{"formula": "alpha-Ga2O3", "sg": "R-3c", "case": "+1.5% uniaxial strain along [1-100]", "lab value": "Ga2O3 (corundum, R-3c): highest zone-centre phonon 686.7 cm⁻¹ (film, Raman scattering)", "xc": "DFT (r2SCAN)", "remark": "without LO-TO splitting", "highest Γ-point phonon frequency [1/cm]": 696}
{"formula": "Li2Cd2BrCl5", "sg": "P1", "xc": "hybrid DFT (HSE06)", "remark": "without LO-TO splitting", "highest Γ-point phonon frequency [1/cm]": 263}
{"formula": "Ba2Rh2Zn", "sg": "R-3m, no. 166", "xc": "DFT (PBEsol)", "remark": "without LO-TO splitting", "highest Γ-point phonon frequency [1/cm]": 216}
{"formula": "ZnN6", "sg": "P21/c, no. 14", "case": "(001)-plane biaxial strain: -1%", "xc": "r2SCAN+D3(BJ)", "remark": "without LO-TO splitting", "highest Γ-point phonon frequency [1/cm]": 2289}
{"formula": "ordered Mg0.8Hg0.2Te", "sg": "R3m, no. 160", "xc": "DFT (PBEsol)", "remark": "without LO-TO splitting", "highest Γ-point phonon frequency [1/cm]": 274}
{"formula": "BaRh2GaAs", "sg": "I4mm, no. 107", "case": "(100)-plane biaxial strain: -0.5%", "xc": "DFT (PBEsol)", "remark": "without LO-TO splitting", "highest Γ-point phonon frequency [1/cm]": 267}
{"formula": "niobium ditelluride", "sg": "R3m, no. 160", "lab value": "NbTe2 (monoclinic distorted 1T, C2/m): highest zone-centre phonon 254.1 cm⁻¹ (Raman spectroscopy)", "xc": "HSE06+D3(BJ)", "remark": "without LO-TO splitting", "highest Γ-point phonon frequency [1/cm]": 275}
{"formula": "ordered In0.8Al0.2As", "sg": "R3m, no. 160", "xc": "MACE-MPA-0 (machine-learned potential)", "remark": "without LO-TO splitting", "highest Γ-point phonon frequency [1/cm]": 328}